Calculated properties

Hf$_{2}$N (Pnnm, no. 58), (010) surface plane, 5.4 Å thick film by DFT (PBEsol) => theoretical E$_{gap}$ 0.00 eV
Sc$_{5}$GeS$_{5}$, thin film exposing the (100) face, film thickness ~11 Å, plane indexed on the ordered lattice, In replacing the outermost Sc atoms by HSE06 hybrid DFT => theoretical E$_{gap}$ 0.00 eV
PtGe2 (Fm-3m) by HSE06 hybrid DFT => theoretical E$_{gap}$ 0.00 eV; vs expt.: PtGe2 (Pnnm): band gap = 0 eV (metallic, no gap)
InAlSe$_{2}$ (P$\bar{1}$, no. 2) by HSE06 hybrid DFT => theoretical E$_{gap}$ 0.90 eV
BiIn3Se6 (P21/m), (010) surface, 8.3 Å film by HSE12 => theoretical E$_{gap}$ 2.72 eV
InAl$_{2}$GaAs$_{2}$P$_{2}$ (Pmm2, no. 25) by HSE06 hybrid DFT => theoretical E$_{gap}$ 1.79 eV
BeSiSb2 (I-42d), (110) surface, 8.2 Å film by HSE06 hybrid DFT => theoretical E$_{gap}$ 0.58 eV
RuIr (P-6m2), (11-20) surface, 5.4 Å film by HSE12s => theoretical E$_{gap}$ 0.00 eV
TlF, thin film exposing the (010) face, approx. thickness 9 Å, K instead of the outermost Tl by GW (G₀W₀@r2SCAN) (remark: doubtful) => theoretical E$_{gap}$ 6.31 eV
Pd2AuBi (Fm-3m), (110) surface, 9.3 Å film by HSE06 hybrid DFT => theoretical E$_{gap}$ 0.00 eV
CoNiAs (F$\bar{4}$3m, no. 216) by HSE06 hybrid DFT => theoretical E$_{gap}$ 0.00 eV
YCoGa (P-62m), (10-10) surface, 17.9 Å film by HSE06 hybrid DFT => theoretical E$_{gap}$ 0.00 eV
V3AsN (Cmcm), (110) surface, 5.9 Å film by PBEsol+DMFT => theoretical E$_{gap}$ 0.00 eV; vs expt.: bulk V3AsN (filled Re3B type, Cmcm): band gap = 0 eV (a metal, no gap)
LaNiGe2 (Cmcm) by r2SCAN meta-GGA => theoretical E$_{gap}$ 0.00 eV
ZrTaAg (P4/nmm, no. 129) by HSE06 hybrid DFT => theoretical E$_{gap}$ 0.00 eV
wolframite-type MgMoO$_{4}$ (P2/c, no. 13), (010) surface plane, 17.1 Å thick film by r2SCAN meta-GGA => theoretical E$_{gap}$ 3.02 eV; vs expt.: MgMoO4 (C2/m): optical gap = 4.97 eV (the energy at which the edge's Urbach tails converge, from 100 to 500 K, by optical absorption, on a single crystal)